First-principles data

PtNi (space group No. 166), (11-20) plane strained biaxially by +0.5% by LDA+SOC → density of states within about 0.2 eV of the Fermi energy 1.649 states/eV per atom, largest single-site spin moment (m_max) 0.694 μ_B, maximum absolute site-resolved orbital moment m_orb 0.066 μ_B [experimental value: unstrained Ni0.5Pt0.5 (alloy, Fm-3m): ordered moment 0.28 μB (for Ni, magnetic diffuse neutron scattering)]
LaTiPt2Zn (space group I-4m2), +2.25% biaxial strain in the (100) plane by r2SCAN meta-GGA → lowest Γ-point phonon frequency excluding acoustic modes (imaginary reported as negative) 72.76 cm^-1
TiTaGe (space group No. 59) by DFT (PBEsol) → electrical resistivity at 300 K 32.0 μΩ-cm
HgN2 (space group No. 12) by DFT-LDA → calculated minimum direct band gap 1.093 eV
Hf3TiC2N2 (space group No. 187) by DFT (PBEsol) (remark: without LO-TO splitting) → highest phonon wavenumber at q = 0 (without LO–TO splitting) 723 cm^-1
RbPSe3 (space group No. 71) by MACE-MPA-0 (machine-learned potential) → formation energy per atom -0.55 eV atom⁻¹
cubic perovskite CsCaBr3 (space group No. 221), +0.5% [001] uniaxial strain by DFT (PBEsol) → calculated minimum direct band gap 4.624 eV
Cd2Y (space group Fd-3m), on the lattice of Mg2Y by DFT (PBEsol) → density of states within about 0.2 eV of the Fermi energy 1.060 states/eV per atom, direction-averaged ωp 3.875 eV, ρ0λ averaged over transport directions 13.70 10⁻¹⁶ Ω m²
SrZrPbO5 (space group No. 2) by HSE06 hybrid DFT → calculated band-gap energy 2.67 eV
BaEu4Cd (space group No. 123), constrained to the BaEu4Y lattice by DFT (PBEsol) (remark: without LO-TO splitting) → highest phonon wavenumber at q = 0 (without LO–TO splitting) 97 cm^-1
MoIr3 (space group P63/mmc), +0.75% biaxial strain in the (0001) plane by r2SCAN meta-GGA → calculated band-gap energy 0.00 eV
GaN (space group No. 136) by vdW-DF3-opt1 → V/N 12.0 A^3/atom [experimental value: GaN (P63mc): volume 11.52 Å³/atom (diffraction)]
YSc2Cu3O6 (space group No. 12) by GW (G₀W₀@r²SCAN) → calculated band-gap energy 3.47 eV
TaZnAl2 (space group No. 119) by DFT (PBEsol) → elastic Debye temperature θD 438.6 K
SrCaMgS3 (space group No. 15) by evGW@r²SCAN → calculated band-gap energy 4.70 eV
CdS (space group No. 136), -3.6% [110] uniaxial strain by r²SCAN+D4 → static dielectric constant 8.5 [experimental value: unstrained CdS (P63mc): static permittivity 8.7 (300 K)]